First-principles data

Compound & Symmetry & System & Functional & V/N [Å³ per atom] & measured \\
\hline
In2Al2As3Sb & R3m & - & PBEsol & 27.0 & - \\
rock-salt InN & Fm-3m & - & r²SCAN & 12.6 & InN (P63mc): volume = 15.39 Å³/atom (diffraction) \\
YFe$_2$ & No. 194 & - & PBEsol & 15.2 & - \\
HfZr6TiN8 & P2/m & +3% uniaxial strain along [010] & PBEsol & 11.6 & - \\
Pb$_3$Zr$_2$TiO$_9$ & No. 38 & (100)-plane biaxial strain: -4.5% & r2SCAN+rVV10 & 13.0 & - \\
TiHf$_2$O$_6$ & No. 21 & - & PBEsol & 22.7 & - \\
TiTaVN$_3$ & No. 44 & - & PBEsol & 9.5 & - \\
rocksalt SrO & - & - & r²SCAN & 17.3 & volume = 17.18 Å³/atom (diffraction) \\
CsLiTa$_2$O$_6$ & No. 25 & - & SevenNet-0 (machine-learned potential) & 19.2 & - \\
diamond cubic Si & - & - & Tersoff (force field) & 20.0 & volume = 20.02 Å³/atom (298 K, diffraction) \\
Ca4ZnO5 & I4/mmm & -0.8% uniaxial strain along [001] & rigid-ion Morse (force field) & 12.8 & - \\
NbW$_2$Mo & No. 10 & (001)-plane biaxial strain: -1% & PBE & 16.3 & - \\